## Ga2TeSe (space group P-6m2), -2.4% uniaxial strain along [11-20]
r2SCAN results
calculated band gap Eg: 0.85 eV
experiment: GaTe0.5Se0.5 (alloy, monoclinic, C2/m): band gap = 1.8 eV (nanostructure, photoluminescence)

## cubic AlNbO4 (space group F-43m), at 4 GPa
DD-r2SCANH results
calculated band gap Eg: 9.28 eV